| Formula | Space group | System | Method | Result | experiment |
|---|---|---|---|---|---|
| tetragonal CuTaZr | P4/nmm | - | DFT-r2SCAN | volumetric mass density 10.62 g/cm3; E_compound − E_competing phases 65 meV atom⁻¹; E_coh per atom 5.89 eV per atom; D(EF) 0.86 per eV per atom | - |
| cubic PdRuNb6(110) surface | Pm-3 | - | DFT-r2SCAN | specific surface energy 2.77 J/m^2 | - |
| AgInTe2 | I-42d | no spin | r2SCAN+rVV10 | volume 33.5 Å³/atom | AgInTe2 (I-42d): volume = 33.02 Å³/atom (diffraction) |
| orthorhombic InMgSc3(151) surface | Cmcm | - | r2SCAN+rVV10 | workfunction 3.89 eV | - |
| kesterite SnBeCu2Se4 | - | - | DFT-r2SCAN | electronic contribution to the dielectric constant from r2SCAN 10.91 | - |
| Na2Au3Ga5 | Cmc21 | - | DFT-r2SCAN | shear modulus G 15 GPa; Young's modulus 43 GPa | - |
| TbGeBi | Cmcm | (021) surface | r2SCAN+rVV10 | specific surface energy 0.75 J/m^2 | - |
| triclinic Ga2Sr3O6 | P1 | - | DFT-r2SCAN | volumetric mass density 4.65 g/cm3; E_compound − E_competing phases 35 meV atom⁻¹; E_coh per atom 5.19 eV per atom | - |
| HfZr4N6 | C2/m | neutral N vacancy | DFT-r2SCAN | total magnetic moment change ΔM upon vacancy formation 0.00 μB | - |
| tetragonal MgAg2GeSe4 | I-4 | In substituting for Ge (InGe) | r2SCAN+rVV10, against HSE06's band edges | energy of the defect's acceptor level (E_VBM = 0) 0.15 eV; distance of the deepest charge transition level from the closer band edge 0.15 eV | - |
| orthorhombic In2IrSr | Cmcm | - | r2SCAN+rVV10 | elongation of the Wulff polyhedron 1; equilibrium morphology flatness 1.14; Wulff area ratio A_{hkl}/A_total for the dominant form 27 %; area-weighted mean surface energy from the Wulff construction 1.069 J/m^2; energy of formation of a 5 nm nanocrystal -0.313 eV per atom; degree of sphericity of the equilibrium crystal habit 0.95 | - |
| tetragonal PdCrTi2 | P4/mmm | - | DFT-r2SCAN | shear modulus G 63 GPa; Young's modulus 165 GPa | - |